compound; symmetry; system; measured; method; remark; result
In3AlS6; Cm; at 4 GPa; -; r2SCAN+D3(BJ); -; computed minimum vertical band gap 1.030 eV
Ge3Si; P-6m2; -; -; r2SCAN+SOC; -; computed minimum vertical band gap 0.536 eV
Ag2HgZrSTe3; Cm; -; -; r2SCAN; -; computed minimum vertical band gap 0.707 eV
ordered Si0.5Sn0.5; P63mc, hexagonal; -; -; HSE06; -; computed minimum vertical band gap 0.950 eV
ZrAuIn; F-43m, cubic; with the lattice vectors of TiAuIn; -; MN12-SX; -; computed minimum vertical band gap 1.164 eV
ZrTiO4; Pc; -; ZrTiO4 (alloy, Pbcn): band gap 3.65 eV (diffuse reflectance at room temperature); HSE06; -; computed minimum vertical band gap 4.694 eV
tetragonal scheelite BiVO4; I41/a; -1% uniaxial strain along [001]; -; RS-DDH; -; computed minimum vertical band gap 3.414 eV
ordered Mg0.5Zn0.5O; I41/amd, tetragonal; under biaxial strain of -2.25% in the (001) plane; Mg0.5Zn0.5O (alloy, P63mc): band gap 4.5 eV (film); SCAN; -; computed minimum vertical band gap 3.820 eV
LiYSe2; I41/amd, tetragonal; with the lattice vectors of LiYS2; -; LAK; -; computed minimum vertical band gap 2.009 eV
InBiO4; P2/c, monoclinic; -; -; HSE06; -; computed minimum vertical band gap 1.292 eV
LaGaSe2; R-3m, rhombohedral; -; -; HSE06; -; computed minimum vertical band gap 2.284 eV
ZrSnSSe3; P3m1, trigonal; at p = 0.5 GPa; -; RS-DDH; -; computed minimum vertical band gap 1.685 eV
CuGaO2; I-42d, tetragonal; -; CuGaO2 (Pna21): optical gap 1.47 eV (at an unstated temperature, by diffuse reflectance, on a powder); HISS; doubtful; computed minimum vertical band gap 1.362 eV
BiInSb2S6; Cm, monoclinic; -; -; HSE06+D3(BJ); -; computed minimum vertical band gap 1.674 eV
zinc-blende ZnS; F-43m; -0.8% biaxial strain in the (110) plane; unstrained ZnS (sphalerite, F-43m): band gap 3.6 eV; SCAN; -; computed minimum vertical band gap 2.669 eV
Cd3Zn2Se2Te3; R3m, rhombohedral; under biaxial strain of -0.75% in the (0001) plane; -; HSE06; -; "computed minimum vertical band gap 1.184 eV; elastic strain energy 0.939 meV per atom; direction-averaged in-plane stress σ_ip (positive for tension) -0.670 GPa"